Formula  Space group  Case  Theory  Remark  Volume [Å³/atom]  experiment
Nb  Fddd  at 3 GPa  optB88-vdW  -  18  Nb (Im-3m) at ambient pressure: volume = 18.56 Å³/atom (diffraction)
Hg4Br3Cl3I2  Fmm2  -  DFT (LDA)  -  31  -
rutile SnO2  P42/mnm  (100) plane strained biaxially by +1.5%  DFT-HSE06  -  12  unstrained SnO2 (P42/mnm): volume = 11.92 Å³/atom (diffraction)
TiSiO4  I-4  (001) plane strained biaxially by -1%  rigid-ion Morse (force field)  -  20  -
L10 VPt  -  -  r²SCAN+SOC  -  14  volume = 14.08 Å³/atom (diffraction)
Ti4AgAl3  Pmmm  -  TPSS  -  16  -
MoPt3  Pmmn  -  DFT-r2SCAN  -  15  -
WO2Cl2  Pmc21  -1% biaxial strain in the (100) plane  r²SCAN+rVV10  -  23  -
Hf2Mo3Cr  R-3m  -  DFT (LDA)  -  16  -
MgLaAgSi2  I-4m2  -  HSE12+SOC  -  20  -
Ti2MoVN4  P3m1  -  DFT-HSE06  doubtful  10  -
ScInS2  P63/mmc  -  DFT-HSE06  -  23  -
Zr2NbN3  P-3m1  -  DFT-PBEsol  -  11  -
Pt  P63/mmc  -  r²SCAN+rVV10  -  15  Pt (Fm-3m): volume = 15.08 Å³/atom (diffraction)
BaCaSe2  P4/mmm  -  DFT (LDA)  -  30  -
MgZnGeSe4  I-4  -  PBEsol+D3(BJ)  -  23  -
AlGa2As2Sb  P3m1  -  WC  -  25  -
MgZnTe2  Pmc21  (100) plane strained biaxially by -1.2%  vdW-DF-C09  -  31  -
TaTi3Ge2  I4mm  -  DFT (LDA)  -  15  -
TaNiCo4  F-43m  -  optB86b-vdW  -  12  -
FrPbF3  R3c  -  DFT-r2SCAN  -  23  -
HfPtAg2  I4/mmm  -  HISS  -  17  -
C54 TiSi2  -  (001) plane strained biaxially by -3.6%  DFT-r2SCAN  -  13  unstrained TiSi2 (Fddd): volume = 14.14 Å³/atom (diffraction)
HgGa2SnAs4  I-42m  -  DFT-r2SCAN  -  25  -
Mg2Sc2Cu  I4/mmm  -  PET-MAD-S 1.6 (machine-learned potential)  -  21  -
Hf3In  Pm-3n  under 6 GPa pressure  DFT-r2SCAN  -  21  -
BeCdSe2  Cm  under 0.5 GPa pressure  DFT-r2SCAN  -  22  -
Ca2CuO3  Immm  -1% uniaxial strain along [100]  DFT-r2SCAN  -  12  unstrained Ca2CuO3 (Immm): volume = 12.56 Å³/atom (diffraction)
ZrNbAl4  F-43m  (001) plane strained biaxially by -0.5%  MS0  -  17  -
Na2Mg2SbBi  P4mm  -  DFT-HSE06  -  28  -
KYO2  P63/mmc  -  DFT (LDA)  -  15  -
L12 CrNi3  -  -2% axial strain in the [001] direction  DFT-PBEsol  -  11  -